When WPd₈ (I4/mmm) is calculated with r²SCAN, the average volume per atom is 14.9 Å3/atom.

We ran GAM on Zr6FeGa2 (P-62m) and found that its average volume per atom is 20.0 Å3/atom.

When Cu₃BiTe₄ (Fmm2) is calculated with PET-OMAD-S (machine-learned potential), the average volume per atom is 28.0 Å3/atom.

We ran r²SCAN on Zn₄Hg₄SeSTe₆ (Cm) and found that its average volume per atom is 30.1 Å3/atom.

We ran r²SCAN on Ba₄Y₄Sb₃As (Amm2) and found that its average volume per atom is 35.2 Å3/atom.

When Nb₄MoNi (P4/mmm) is calculated with PBEsol, the average volume per atom is 16.0 Å3/atom.

We ran PET-OMAD-S (machine-learned potential) on MgAg5Ga6 (C2/m) and found that its average volume per atom is 16.7 Å3/atom.

We ran r²SCAN on ScCo₄Sb₂ (P4₂/mnm) and found that its average volume per atom is 15.7 Å3/atom.

We ran MS-PBEl on rock-salt lithium iodide and found that its average volume per atom is 27.9 Å3/atom. Measurements on LiI (Fm-3m) find a volume of 27.00 Å³/atom (diffraction).

We ran PBEsol on LaFeSi2 (Cmcm) and found that its average volume per atom is 17.5 Å3/atom.

When ScMoC₂ (P6₃/mmc) is calculated with r2SCAN+rVV10, the average volume per atom is 11.0 Å3/atom.

We ran EAM (force field) on Ag2Al (P4/nmm) and found that its average volume per atom is 16.8 Å3/atom.